Computed values

According to PBEsol, monoclinic Ca2RhGeSn (010) (No. 12) (thickness t = 8.8 Å) has an average DOS within approximately ±0.2 eV of the Fermi level of 0.513 states/eV per atom.
According to HSE06, monoclinic K2Sn3Te5 (100) (No. 12) (thickness t = 6.8 Å) has a calculated bandgap of 0.6 eV.
According to r²SCAN+rVV10, substitutional Ge on the Al site (site 1 of 3) in tetragonal Pd4NiAl5 (No. 123) (on 1 of 20 sublattice sites) (remark: doubtful: it includes the strain energy of another functional's geometry) has an energy of substitution of 1.6 eV.
At the SevenNet-l3i5+D3(BJ) (machine-learned potential) level, Ca2ZnO3 (Cmc21) shows a formation enthalpy of -2.5 eV per atom.
According to HISS, a 2D sheet of SbAsO3 has an electron affinity χ of 1.3 eV.
According to PBEsol, a neutral In vacancy (site 1 of 2) in rhombohedral In2Ga2Al3N7 (No. 160) (42-atom host supercell, chemical potentials taken from the elemental phases) has a formation enthalpy of 5.8 eV.
At the PBEsol+DMFT level, V3GaC (Cmcm) shows a calculated bandgap of 0.0 eV.
According to r²SCAN, tetragonal Cs2PtHgBr6 (No. 139) has a formation enthalpy of -1.2 eV per atom.
According to HSE06+D3(BJ), neutral As on the S site in rhombohedral As2SSe2 (No. 166) (35-atom host supercell, chemical potentials taken from the elemental phases) (remark: doubtful: it includes the strain energy of another functional's geometry) has a formation enthalpy of 1.0 eV.
According to PBEsol, substitutional Co on the Ni site (site 3 of 3) in hexagonal CrNi7 (No. 187) (on 1 of 21 sublattice sites) (remark: doubtful) has a total spin magnetic moment of the cell of 8.142 μ_B.
At the HSE06 level, F substituting for O in Sr3CaIrO6 (R-3c) (1 in 24) (remark: doubtful: the cells may differ in a second way, such as a distortion that only some of them made, so their differences needn't come from the stated change) shows a calculated max. energy gap near EF of 2.485 eV and a calculated energy gap between occupied and unoccupied states of 1.025 eV.
According to PBEsol, tetragonal TaNbMo2 (No. 123) has a bulk modulus B0 of 240 GPa.
According to r²SCAN, a thin (10-11)-oriented layer of AlP3 (~10 Å thick, outermost Al replaced by Ga) has an ionization energy of 4.8 eV.
According to HSE06, substitutional In on the Ge site (site 1 of 2) in monoclinic Al2Ge2O7 (No. 11) (on 1 of 8 sublattice sites) has a calculated max. energy gap near EF of 2.639 eV, a calculated energy gap between occupied and unoccupied states of 2.639 eV, a total spin magnetic moment of the cell of 1 μ_B and a maximum local spin moment of 0.449 μ_B.
At the HSE06 level, GaB4P4Sb (I-4) shows a calculated max. energy gap near EF of 1.688 eV and a calculated energy gap between occupied and unoccupied states of 1.688 eV.
According to r²SCAN, tetragonal Hf3ZrPd2 (110) (No. 99) (thickness t = 6.9 Å) has a WF of 3.9 eV.
According to TM, tetragonal TiIr2Cu (No. 123) has an average DOS within approximately ±0.4 eV of the Fermi level of 0.733 states/eV per atom.
According to PBEsol, the (001) surface of Cr3Mn4 (I4/mmm) (9.7 Å film) has an average DOS within approximately ±0.2 eV of the Fermi level of 1.259 states/eV per atom.
According to TASK, orthorhombic Al2Se3 (110) (No. 44) (thickness t = 14.5 Å) has an ionization energy of 6.7 eV.
According to MACE-MPA-0 (machine-learned potential), Pd substituting for Au (site 2 of 3) in V2Au3 (P4/nmm) (1 in 24) (remark: not the ground state) has an energy of substitution of -0.5 eV.
At the HSE06 level, substitutional Hf on the Nb site in tetragonal NbMo3 (No. 123) (on 1 of 8 sublattice sites) shows an average DOS within approximately ±0.4 eV of the Fermi level of 0.430 states/eV per atom.
At the SevenNet-0 (machine-learned potential) level, tetragonal K2MgH4 (No. 139) shows an atomic volume of 16 Å³/atom. In experiments on K2MgH4 (I4/mmm), the volume is 15.82 Å³/atom (diffraction).
According to HSE12s, a neutral Cr vacancy (site 1 of 2) in tetragonal SrYCr2O8 (No. 119) (supercell of 36 atoms) has a total spin magnetic moment of the cell of 3 μ_B and a maximum local spin moment of 0.865 μ_B.
According to r²SCAN, substitutional Ge on the C site (site 3 of 3) in hexagonal Ag2CO3 (No. 174) (on 1 of 6 sublattice sites) has a lattice parameter a of 9.249 angstrom, a lattice constant c of 3.214 angstrom, a mean distance between the dopant and its 3 nearest neighbours of 1.698 angstrom and a volume change per atom of 2.260 %.
According to SOGGA, Ti2PdZn (F-43m) has an average DOS within approximately ±0.4 eV of the Fermi level of 0.896 states/eV per atom, an electron spin polarization in an energy window around EF of 70.07 % and a maximum local spin moment of 1.014 μ_B.
According to HLE16, substitutional P on the Bi site in orthorhombic Cs2AuBi (No. 63) (on 1 of 8 sublattice sites) has a calculated max. energy gap near EF of 1.584 eV and a calculated energy gap between occupied and unoccupied states of 1.584 eV.
At the BEEF-vdW level, substitutional Bi on the Mo site (site 1 of 2) in orthorhombic ZrTaMo2S8 (No. 25) (on 1 of 4 sublattice sites) shows an energy of substitution of 3.6 eV.
At the PBEsol level, monoclinic Zr2ZnPd8Ag (No. 8) (close dopant pair) shows an average DOS within approximately ±0.4 eV of the Fermi level of 0.262 states/eV per atom.
At the HSEsol level, a neutral Se vacancy (next to 3 In) in a sheet of InSe2 (supercell of 24 atoms) (remark: doubtful) shows an electron affinity χ of 6.2 eV.
At the BLYP level, orthorhombic Pt3ZnPbSb (No. 38) shows an average DOS within approximately ±0.4 eV of the Fermi level of 0.359 states/eV per atom.
At the r²SCAN-L level, Nb2WCN2 (P-6m2) shows an average DOS within approximately ±0.4 eV of the Fermi level of 0.241 states/eV per atom.
According to HSE06, tetragonal ZrPd3 (No. 139) has an average DOS within approximately ±0.2 eV of the Fermi level of 0.276 states/eV per atom and a mean Fermi velocity ⟨vF⟩ of 6.804 10⁵ m/s.